{"formula": "Y2MnFeO6", "sg": "P-6m2", "case": "at 4 GPa", "xc": "PET-OMat-S (machine-learned potential)", "remark": "not the ground state", "volume [Å3/atom]": 13}
{"formula": "Ti4Y2O9", "sg": "R3, No. 146", "xc": "MACE-MPA-0 (machine-learned potential)", "volume [Å3/atom]": 11}
{"formula": "ordered MoSe1.5Te0.5", "sg": "P3m1, No. 156", "case": "P3m1 order with 6% unlike pairs", "xc": "PET-OMat-S+D3(BJ) (machine-learned potential)", "volume [Å3/atom]": 21}
{"formula": "VTaGe4", "sg": "Pmc2_1, No. 26", "case": "-1% uniaxial strain along [001]", "xc": "r2SCAN", "volume [Å3/atom]": 16}
{"formula": "Pb5Se3Te2", "sg": "C2/m", "case": "+0.5% biaxial strain in the (001) plane", "xc": "PET-MAD-S 1.6 (machine-learned potential)", "volume [Å3/atom]": 32}
{"formula": "MoRu3", "sg": "P6_3/mmc, No. 194", "case": "+3% biaxial strain in the (0001) plane", "xc": "PBE", "volume [Å3/atom]": 15}
{"formula": "Al3AsSb2", "sg": "P3m1", "case": "+3% biaxial strain in the (11-20) plane", "xc": "LDA", "volume [Å3/atom]": 27}
{"formula": "Sr2AlNbO6", "sg": "P4/mmm", "case": "-3% biaxial strain in the (100) plane", "xc": "r2SCAN", "volume [Å3/atom]": 12}
{"formula": "ilmenite-type lithium metaniobate", "xc": "LDA", "volume [Å3/atom]": 11, "measured": "volume 11.26 Å³/atom (diffraction)"}
{"formula": "β-MoB2", "sg": "R-3m", "xc": "PET-OMat-S (machine-learned potential)", "volume [Å3/atom]": 9, "measured": "MoB2 (P6/mmm): volume 8.27 Å³/atom (diffraction)"}
{"formula": "body-centered cubic elemental tantalum", "xc": "LAK", "volume [Å3/atom]": 19, "measured": "volume 18.01 Å³/atom (diffraction)"}
{"formula": "Li2W2O7", "sg": "P-1", "case": "+2% biaxial strain in the (001) plane", "xc": "PET-OMat-S (machine-learned potential)", "volume [Å3/atom]": 13, "measured": "unstrained Li2W2O7 (P-1): volume 12.26 Å³/atom (diffraction)"}
{"formula": "LaCuS2", "sg": "P21/c", "case": "at 16 GPa", "xc": "PBEsol", "volume [Å3/atom]": 17, "measured": "LaCuS2 (P21/c) at ambient pressure: volume 20.70 Å³/atom (diffraction)"}
{"formula": "TaWCr2P4", "sg": "Amm2, No. 38", "xc": "PBEsol", "volume [Å3/atom]": 13}
{"formula": "BP", "sg": "R-3m", "xc": "RPBE+D3", "volume [Å3/atom]": 12, "measured": "BP (F-43m): volume 11.68 Å³/atom (diffraction)"}
{"formula": "strontiofluorite (strontium difluoride)", "xc": "PBE+D3(BJ)", "volume [Å3/atom]": 17, "measured": "volume 15.54 Å³/atom (diffraction)"}